Ga2TeSe (space group P-3m1), P-3m1 order with 17% unlike pairs; r²SCAN+D3(BJ); theoretical VBM–CBM gap: 0.6 eV; vs experiment: GaTe0.5Se0.5 (alloy, monoclinic, C2/m): band gap 1.8 eV (nanostructure, photoluminescence)
CsNa3S2 (space group P-4m2); GGA-PBEsol; theoretical VBM–CBM gap: 1.6 eV
Cd5SnS5Se (space group Pm), constrained to the Pb5SnS5Se lattice; GGA-PBEsol; theoretical VBM–CBM gap: 0.7 eV
Cs3Rb2CuSbP (space group R3m); GGA-PBEsol; theoretical VBM–CBM gap: 1.0 eV
Cd2Al2SiGeO8F2 (space group C2), -0.8% axial strain in the [010] direction; DSH; theoretical VBM–CBM gap: 6.3 eV
RbCaH3 (space group Pm-3m), +0.8% biaxial strain in the (001) plane; GW (G₀W₀@PBE); theoretical VBM–CBM gap: 5.8 eV
Sc4ZnCdGa2 (space group P4/mmm); r²SCAN; theoretical VBM–CBM gap: 0.0 eV
ZrSeHBr (space group R3m); GW (G₀W₀@HSE06); theoretical VBM–CBM gap: 3.0 eV
Pb4HfZr3S12 (space group Pm); r²SCAN; theoretical VBM–CBM gap: 1.6 eV
Al4Fe2IrRh (space group P4/mmm); GGA-PBEsol; theoretical VBM–CBM gap: 0.0 eV
FePtNiSi3 (space group Pmm2); optB88-vdW; theoretical VBM–CBM gap: 0.0 eV
Gd4SnPTe2 (space group Cmmm), P2/m site ordering, fraction of unlike pairs = 62%; HSE06; theoretical VBM–CBM gap: 0.0 eV
Ba3ZrTi2O9 (space group Amm2), +1% biaxial strain in the (001) plane; evGW0@r²SCAN; theoretical VBM–CBM gap: 3.8 eV
K2LaNb5O15 (space group P4/mbm), -3.6% biaxial strain in the (001) plane, other dimensions held; HSE06; theoretical VBM–CBM gap: 3.4 eV
Pd4Al3Ga3 (space group Pm), Pm site ordering, fraction of unlike pairs = 50%; r²SCAN; theoretical VBM–CBM gap: 0.0 eV
Sn3Ge4Si3 (space group Imm2), under biaxial strain of +0.75% in the (001) plane; HSE06; theoretical VBM–CBM gap: 0.6 eV
Ni2Ga2Se5 (space group P-3m1); PBEsol+DMFT; theoretical VBM–CBM gap: 0.0 eV
La2ZnIrO6 (space group P21/c); r²SCAN (remark: doubtful: the gap is so narrow that the bands may be crossed or inverted); theoretical VBM–CBM gap: 0.1 eV
Ni5LiP (space group P4/mmm); LDA+SOC; theoretical VBM–CBM gap: 0.0 eV
CoRh2Se2S2 (space group Imma); EV93; theoretical VBM–CBM gap: 0.0 eV
Bi3SbS2Te4 (space group R3m), under biaxial strain of -3.6% in the (0001) plane; HSE06+D3; theoretical VBM–CBM gap: 1.1 eV
Ba4PBiS (space group I4mm); TASK; theoretical VBM–CBM gap: 1.6 eV
SrAuAg (space group C2/m); r²SCAN; theoretical VBM–CBM gap: 0.0 eV
Co2Ni2SnGe (space group Pmc21); GGA-PBEsol; theoretical VBM–CBM gap: 0.0 eV
Pt7LiCu4 (space group Pmm2); optB88-vdW; theoretical VBM–CBM gap: 0.0 eV
TaRe3S5Te3 (space group P3m1); rev-vdW-DF2; theoretical VBM–CBM gap: 0.0 eV
X2-Y2SiO5 (space group C2/c), +1% biaxial strain in the (010) plane; CAM-B3LYP; theoretical VBM–CBM gap: 9.6 eV; vs experiment: unstrained Y2SiO5 (C2/c): optical gap 6.69 eV (8 K)
CdTl4P4Se (space group R3m); r²SCAN; theoretical VBM–CBM gap: 0.0 eV
Sc3Pd2GaSn3 (space group P-6); TM; theoretical VBM–CBM gap: 0.0 eV
Mo3CAs (space group Cmcm), under biaxial strain of +1.5% in the (001) plane; rev-vdW-DF2; theoretical VBM–CBM gap: 0.0 eV
hexagonal La2O2S (space group P-3m1); LDA; theoretical VBM–CBM gap: 2.8 eV
Sn4S4SeTe3 (space group P3m1), +1% biaxial strain in the (0001) plane; rev-vdW-DF2; theoretical VBM–CBM gap: 0.0 eV